{"formula": "hexagonal LiO", "sg": "P63/mmc", "case": "+1.5% shear strain between [0001] and [11-20]", "xc": "HSE06", "calculated band gap [eV]": 4.33, "observed": "unstrained LiO (P63/mmc): optical gap 3.0 eV (powder, 295 K, UV/Vis diffuse reflectance)"}
{"formula": "ordered CaAs0.25P2.75", "sg": "P1", "case": "biaxially strained by +1% in the (100) plane", "xc": "HSE06", "calculated band gap [eV]": 1.77}
{"formula": "LiIrO2", "sg": "R-3m", "xc": "BEEF-vdW", "formation energy per atom [eV per atom]": -1.06}
{"formula": "Cs2Rb2Li2BiSb", "sg": "Pm", "xc": "TASK", "remark": "doubtful", "hole effective mass (harmonic mean over directions) [m0]": 2.870}
{"formula": "Ca6S5Te", "sg": "C2/m", "xc": "PBEsol", "hole effective mass (harmonic mean over directions) [m0]": 0.477, "Voigt–Reuss–Hill shear modulus [GPa]": 37.64, "VRH Young's modulus [GPa]": 92.35, "Voigt-Reuss-Hill Poisson ratio ν_VRH": 0.227, "longitudinal sound speed in the polycrystalline material [km/s]": 5.884}
{"formula": "4H-carborundum", "xc": "OFR2", "calculated band gap [eV]": 2.24, "observed": "band gap 3.25 eV (4H, 298 K)"}
{"formula": "YRh3B2", "sg": "P6/mmm", "xc": "HSE06", "density of states within about 0.2 eV of the Fermi energy [states/eV per atom]": 0.336}
{"formula": "InBiS3", "sg": "Pnma", "xc": "r²SCAN", "formation energy per atom [eV per atom]": -0.63}
{"formula": "ZrNb2Si2C5", "sg": "P3m1", "xc": "SevenNet-0 (machine-learned potential)", "remark": "without LO-TO splitting", "highest Γ-point phonon frequency [cm^-1]": 798}
{"formula": "Y2HfP3", "sg": "I4/mmm", "xc": "rSCAN", "density of states within about 0.4 eV of the Fermi energy [states/eV per atom]": 0.245}
{"formula": "LiYSTe", "sg": "P3m1", "xc": "HISS", "Debye temperature ΘD from the average sound velocity [K]": 241.7}
{"formula": "LuCoSi", "sg": "P4/nmm", "xc": "HSE06", "formation energy per atom [eV per atom]": -0.65}
{"formula": "Ti3Si4C7", "sg": "R3m", "xc": "HSE06", "calculated band gap [eV]": 1.51}
{"formula": "Y3Al4Ge2", "sg": "P-62m", "xc": "AM05", "calculated band gap [eV]": 0.00}
{"formula": "CaPtNiGa2", "sg": "I-4m2", "xc": "HSEsol", "calculated band gap [eV]": 0.00}
{"formula": "Ti4IrAg", "sg": "P4/mmm", "xc": "MS0", "V/N [Å³ per atom]": 16.2}